First-principles data

As measured, GeS2 (phase not stated) has a band gap of 3.4 eV. According to DFT-HSE06, β-GeS2 (space group P21/c) has a computed least direct gap of 3.47 eV and a computed band gap with spin-orbit coupling of 3.47 eV. According to r2SCAN+rVV10, MgPS3F (space group R-3, #148) has a computed least direct gap of 2.98 eV. In experiments on Sr2SnO4 (Cmce), the optical gap is 4.6 eV (roughly, at an unstated temperature, by optical absorption). According to DFT-HSE06, Ruddlesden-Popper Sr2SnO4 (space group I4/mmm) has a computed least direct gap of 4.89 eV and a computed band gap with spin-orbit coupling of 4.51 eV. According to DFT-HSE06, WMoO6 (space group P21) has a computed least direct gap of 3.17 eV and a computed band gap with spin-orbit coupling of 3.09 eV. Experimentally, BP (F-43m) has a smallest direct gap of 4.25 eV (film, photo- and electroreflectance). According to DFT-r2SCAN, boron phosphide (BP) (space group P6_3mc, #186) has a computed least direct gap of 3.28 eV. At the DFT-r2SCAN level, Zn9SnS10 (space group C2, #5) shows a computed least direct gap of 2.34 eV. At the DFT-HSE06 level, BiCdO2Cl (space group P4mm, #99) shows a computed least direct gap of 3.97 eV. At the r2SCAN+rVV10 level, Ba3Sc4O9 (space group R-3, #148) shows a computed least direct gap of 4.22 eV. According to DFT-HSE06, Ca2SnBr6 (space group R-3m, #166) has a computed least direct gap of 3.25 eV. According to DFT-HSE06, ordered Rb0.5Li0.5ScO2 (space group P6_3/mmc, #194) has a computed least direct gap of 5.90 eV and a density of 4.16 g/cm³. According to DFT-HSE06, MgIn2N2 (space group R-3m) has a computed least direct gap of 1.12 eV. According to DFT-HSE06, Ag2GaBO4 (space group Pc, #7) has a computed least direct gap of 2.34 eV and a computed band gap with spin-orbit coupling of 2.14 eV. According to DFT-r2SCAN, Zn3Ge5Re4O6N10 (space group R3m, #160) has a computed least direct gap of 1.93 eV. At the DFT-HSE06 level, Ba3Si2O7 (space group P21/c) shows a computed least direct gap of 5.73 eV. According to DFT-HSE06, Ge2As2Te5 (space group P-3m1, #164) has a computed least direct gap of 0.53 eV and a computed band gap with spin-orbit coupling of 0.23 eV. According to DFT-HSE06, high-temperature barium germanate has a computed least direct gap of 5.55 eV and a computed band gap with spin-orbit coupling of 5.48 eV. According to DFT-HSE06, LiLu2AgO4 (space group P-3m1, #164) has a computed least direct gap of 4.65 eV. At the DFT-HSE06 level, Sr5Ga6O14 (space group P2_1/c, #14) shows a computed least direct gap of 4.76 eV. According to DFT-HSE06, NaGaGeO4 (space group R3, #146) has a computed least direct gap of 5.07 eV and a computed band gap with spin-orbit coupling of 5.07 eV. According to DFT-HSE06, Gd3ScO6 (space group Cmc2_1, #36) has a computed least direct gap of 5.23 eV and a computed band gap with spin-orbit coupling of 5.21 eV. According to DFT-HSE06, Ac3Au3Sb4 (space group I-43d, #220) has a computed least direct gap of 1.01 eV and a computed band gap with spin-orbit coupling of 0.76 eV. According to DFT-HSE06, SnTa4Nb4O21 (space group P2/c, #13) has a computed least direct gap of 2.88 eV and a computed band gap with spin-orbit coupling of 2.76 eV. At the DFT-HSE06 level, GdY6HfSi8O28 (space group P1, #1) shows a computed least direct gap of 1.31 eV. At the DFT-HSE06 level, LiScZrSn2Ta2O13 (space group P2_1, #4) shows a computed least direct gap of 5.35 eV, a computed band gap with spin-orbit coupling of 5.28 eV, a density of 6.81 g/cm³ and an energy above competing phases of 67 meV/atom.